Computed values

crystal  symmetry  method  mean atomic volume [Å^3/atom]  experiment
CaZnW2O8  I-4, No. 82  DFT-PBEsol  11.7  -
scheelite-type strontium molybdate  I4_1/a, No. 88  DFT-PBEsol  14.4  volume 14.59 Å³/atom (diffraction)
CaCd7O8  P3m1, No. 156  vdW-DF3-opt2  16.6  -
MoVS4  P-6m2, No. 187  r2SCAN+rVV10  17.9  -